DFT results

| Compound | Symmetry | Theory | Result | expt. |
|---|---|---|---|---|
| BeIn2S4 | #82 | DD-r²SCANH with spin-orbit coupling | offset of the lowest direct gap above the band gap computed with DD-r²SCANH 0.00 eV | - |
| vanadium(IV) oxide | #194 | r²SCAN+U | calculated bandgap energy 0.00 eV | VO2 (monoclinic M1, P21/c): band gap = 0.7 eV (approximate, insulating phase below 68 C) |
| SnS2O7 | #4 | DFT (PBE) | net magnetic moment μ 0.00 μB per atom | - |
| molybdenum mononitride | #166 | DFT (r2SCAN) | mean atomic volume 10.0 Å³ per atom | MoN (P63mc): volume = 10.01 Å³/atom (diffraction) |